NiPdPt2Si4 in Pm, monoclinic (biaxially strained by -2.4% in the (100) plane) was studied in PBE, where its volume equals 14 Å³/atom.

Within PET-MAD-S 1.6 (machine-learned potential), Al2TaTi in Amm2, orthorhombic is found to have a bulk modulus of 125 GPa.

AuNiSi2 in Pmn21, orthorhombic was studied in PBE, where its volume equals 15 Å³/atom.

Within PBE, Ni3Zn2Al in P4/mmm (-1.2% uniaxial strain along [110]) is found to have a mean transverse strain of 0.535 %.

Ga4AsSb3 in R3m was studied in PBEsol, where its lattice constant a equals 4.252 Å, its lattice constant c equals 83.06 Å, its density equals 5.508 g/cm³, its mean distance to the nearest neighbour equals 2.571 Å, its shortest distance from Ga to its first shell of neighbours equals 2.451 Å and its longest distance from Ga to its first shell of neighbours equals 2.661 Å.

Within PBEsol, WNbTiHfN4 in P2/m, monoclinic is found to have a volume of 10 Å³/atom.

Within PBEsol, ST12 Ge (+1.5% [110] uniaxial strain) is found to have a volume of 21 Å³/atom. In the lab, unstrained Ge (P43212) shows a volume of 20.45 Å³/atom (diffraction).

KNi2In9 in P6/mmm (-1% biaxial strain in the (11-20) plane) was studied in PBEsol, where its strain normal to the (11-20) plane equals 0.838 %.